| Formula | Space group | Theory | Volume [Å³/atom] | observed |
|---|---|---|---|---|
| cesium thulium beryllium selenide (CsTmBeSe$_{3}$) | P2$_{1}$/m, no. 11 | r2SCAN+rVV10 | 28.8 | - |
| HfIrIn intermetallic | P$\bar{6}$2m, no. 189 | r2SCAN | 18.5 | - |
| La$_{6}$Ge$_{2}$PN | P2$_{1}$/c, no. 14 | r2SCAN+rVV10 | 28.0 | - |
| CuAuGa | P42/mmc | r2SCAN | 17.2 | - |
| Ca$_{8}$RhBi$_{2}$ intermetallic | C2/m, no. 12 | r2SCAN | 32.3 | - |
| zirconium gallium antimonide (Zr$_{4}$GaSb) | P4/mcc, no. 124 | r2SCAN | 21.6 | - |
| Li2AuBi | F-43m | r2SCAN | 19.2 | volume = 18.38 Å³/atom (diffraction) |
| cesium calcium mercury chloride (Cs$_{3}$CaHg$_{2}$Cl$_{9}$) | P$\bar{3}$m1, no. 164 | r2SCAN+rVV10 | 29.9 | - |